Computed values

According to WC, fluorite CaF₂(111) surface (thickness t = 6.4 Å) has an ionisation energy of 8.0 eV. Experimentally, CaF2 (Fm-3m) has an ionisation energy of 11.96 eV (printed as work function, Fermi energy plus half the gap).
According to PBEsol, chalcopyrite CuInSe2 (space group I-42d) has a cell volume per atom of 24 Å³/atom. When it is measured, the volume is 24.24 Å³/atom (diffraction).